| crystal | symmetry | method | result | measured |
|---|---|---|---|---|
| orthorhombic CsLaHgTe3 | Cmcm | r2SCAN meta-GGA | E_form -1.28 eV per atom | - |
| cubic RbKNaSb | F-43m | HSEsol | V/N 33.4 Å³ per atom | - |
| orthorhombic CrThS3 | Pnma | DFT (PBEsol) | max. atomic moment 2.63 Bohr magnetons; magnetization 0.00 T; abs((N_↑ − N_↓)/(N_↑ + N_↓)) at EF 0.0 %; energy of the lowest non-ferromagnetic order relative to the ferromagnetic state -67 meV per magnetic atom | - |
| Fe5Si3 | Cmcm | r2SCAN meta-GGA | V/N 11.4 Å³ per atom | Fe5Si3 (P63/mcm): volume 11.58 Å³/atom (diffraction) |
| orthorhombic ZrI2Br | Amm2 | HSEsol | V/N 37.9 Å³ per atom | - |
| monoclinic BaFe2Se2S2 | Cm | r2SCAN linear response, mean field | mean-field Néel temperature T_N from linear-response theory 2018 K | - |
| tetragonal PrMg4Pd2Pb | I4/mmm | r2SCAN meta-GGA | ρ 6.11 g/cc; total DOS at the Fermi energy 0.424 per eV per atom | - |
| HfGe | Fm-3m | r2SCAN+rVV10 | E_form -0.70 eV per atom | - |